Calculations on MgZn2S2Te (Imm2) (-2.4% uniaxial strain along [100]) with PET-OMAD-S (machine-learned potential) yield an average volume per atom of 22.9 A^3/atom.
Calculations on orthorhombic CuSrO2 with PET-OMat-S (machine-learned potential) yield an average volume per atom of 14.7 A^3/atom.
With SevenNet-l3i5 (machine-learned potential), we obtain for BaHBrCl (Pm) (at 1 GPa) a lowest ω_opt(Γ) (< 0 if imaginary) of 40.48 1/cm.
Calculations on orthorhombic HfPbO3 (Ima2, orthorhombic) with PBEsol yield an a-axis lattice constant of 5.511 Å, a unit-cell edge length b of 9.810 Å, a unit-cell parameter c of 5.517 Å, a calculated density of 9.658 g cm⁻³, a mean distance to the closest neighbouring atom of 2.116 Å and an average distance d_avg from Hf to the 6 nearest atoms of 2.083 Å.
Calculations on tetragonal TiHf2SiO8 (I-4m2, tetragonal) (at 6 GPa) with r2SCAN yield a (V − V0)/V0 of -2.518 %.
Calculations on monoclinic Hg2Cd4Se2TeS3 (C2, monoclinic) with PBEsol yield an average volume per atom of 27.5 A^3/atom.
Calculations on trigonal SnPb5Se3Te3 (P3m1, trigonal) with GFN1-xTB (tight binding) yield a lowest ω_opt(Γ) (< 0 if imaginary) of 28.55 1/cm.
Calculations on tetragonal NiCoTe2O2 (P4mm, tetragonal) with TASK yield a magnetic moment per atom of 0.54 Bohr magnetons per atom.
With N12, we obtain for half-Heusler RuZrTe (+2.4% uniaxial strain along [111]) an average volume per atom of 20.2 A^3/atom.
Calculations on tetragonal Ga3AuSr (I4mm, tetragonal) with LDA yield a formation energy of -0.58 eV atom⁻¹.
With PBEsol, we obtain for monoclinic HgLi2GeS2Se2 (C2, monoclinic) a hole effective mass (harmonic mean over directions) of 0.429 m_e, an isotropic shear modulus μ (Hill approximation) of 15.47 GPa, an E_VRH of 41.07 GPa, a νH of 0.327 and a longitudinal acoustic velocity (polycrystalline average) of 3.572 km/s.
Calculations on Pd2AgSn (P4/mmm) (on the lattice of Au2AgSn) with PBEsol yield an electronic density of states near the Fermi level (within about 0.2 eV) of 0.423 states/eV per atom, a polarization-averaged intraband plasma energy of 5.792 eV, an intraband plasma frequency ωp (E ∥ ab) of 6.413 eV, a bare c-axis plasma frequency ωp,c of 4.288 eV, a direction-averaged ρλ of 11.61 10⁻¹⁶ Ω m² and a ρλ figure of merit for basal-plane transport of 9.574 10⁻¹⁶ Ω m².
With PBEsol, we obtain for CsLaS2O8 (P-3m1) a lowest ω_opt(Γ) (< 0 if imaginary) of -34.12 1/cm, a one-third of the trace of the high-frequency dielectric tensor of 2.469, a directionally averaged long-wavelength refractive index of 1.571 and a birefringence (ne − no) of -0.027.
With LAK, we obtain for tetragonal Al6PdCa (P4/mmm, tetragonal) (-2.4% biaxial strain in the (001) plane) an electronic density of states near the Fermi level (within about 0.2 eV) of 0.266 states/eV per atom.
Calculations on chalcopyrite MgSiAs2 with r2SCAN yield a formation energy of -0.42 eV atom⁻¹.
With LDA (VWN), we obtain for ZrIr2Co (C2/m) a calculated E_gap of 0.00 eV.
With r2SCAN+rVV10, we obtain for tetragonal AlZr2Sc (P4/mmm, tetragonal) (remark: doubtful: it includes the strain energy of another functional's geometry) a formation energy of -0.22 eV atom⁻¹.
Measurements on Cs2AgNbSe4 (Fddd) find a volume of 34.89 Å³/atom (diffraction). Calculations on Cs2AgNbSe4 (Fddd) with N12 yield an average volume per atom of 35.9 A^3/atom.
Experimentally, unstrained Si (diamond cubic, Fd-3m) has a band gap of 1.12 eV (300 K, absorptance spectroscopy with Tauc analysis). With SCAN0, we obtain for bct Si (I4/mmm, tetragonal) (+1.5% uniaxial strain along [001]) (remark: doubtful) a calculated E_gap of 1.48 eV.
With PBEsol, we obtain for tetragonal CdRbAs (P4/nmm, tetragonal) a C44 of 11.03 GPa, a νH of 0.250, a longitudinal acoustic velocity (polycrystalline average) of 2.963 km/s, a speed of sound (shear waves, polycrystal) of 1.711 km/s and a Debye temperature (elastic) of 184.8 K.
With r2SCAN, we obtain for monoclinic Al3Ti6CN2 (C2/m, monoclinic) a calculated E_gap of 0.00 eV.
Calculations on BaSrSi8O18 (P312) with PBEsol yield a bulk modulus K of 139 GPa.
Calculations on H3SBr (R3m) with r2SCAN+D3(BJ) (remark: doubtful: it relaxed to a cell whose proportions differ from the given one's by over 8%; without LO-TO splitting) yield a highest phonon wavenumber at q = 0 (without LO–TO splitting) of 2158 1/cm.
Calculations on Ge5S4Te (I-4m2) with HISS (remark: doubtful: it relaxed to a cell whose proportions differ from the given one's by over 8%) yield an electronic density of states near the Fermi level (within about 0.2 eV) of 0.282 states/eV per atom.
Calculations on trigonal YCa2S3 (P-3m1, trigonal) with HSEsol yield an electronic density of states near the Fermi level (within about 0.2 eV) of 0.199 states/eV per atom.
Calculations on In3AsSb2 (Pmm2) with r2SCAN yield an average volume per atom of 32.9 A^3/atom.
Calculations on tetragonal ZnMg3O4 (I4/mmm, tetragonal) with PBEsol yield a formation energy of -2.42 eV atom⁻¹.
With HSE06, we obtain for Al3P2Sb (P3m1) (-2.4% uniaxial strain along [11-20]) a calculated E_gap of 0.53 eV.
With PBEsol, we obtain for tetragonal GaSc3N4 (I4/mmm, tetragonal) (at 7.5 GPa) an average volume per atom of 10.4 A^3/atom.
Calculations on WMoRu2 (Pmmm) (on the lattice of WMoPt2) with HSEsol yield an electronic density of states near the Fermi level (within about 0.2 eV) of 0.806 states/eV per atom and a mean magnitude of the group velocity on the Fermi surface of 6.634 10⁵ m/s.
With HSEsol, we obtain for tetragonal BiGa2Rh4Nb4Sb (I-4, tetragonal) (on the lattice of Nb4Co4Ga2BiSb) (remark: without LO-TO splitting) a highest phonon wavenumber at q = 0 (without LO–TO splitting) of 334 1/cm.
Calculations on cubic Mg4SrK (F-43m, cubic) with HSE06 (remark: doubtful) yield an electronic density of states near the Fermi level (within about 0.2 eV) of 0.742 states/eV per atom.